Computed values

Task: estimate the mBJ result for ordered Hg0.25Zn0.75S (#156).
Answer: hole effective mass (harmonic mean over directions) 0.739 m₀

Experimentally, NiSi (Pnma) has a formation enthalpy of -86.3 kJ/mol.
Task: estimate the GGA-PBE result for MnP-type NiSi (Pnma) (remark: doubtful: it includes the strain energy of another functional's geometry).
Answer: formation energy per atom -0.48 eV atom⁻¹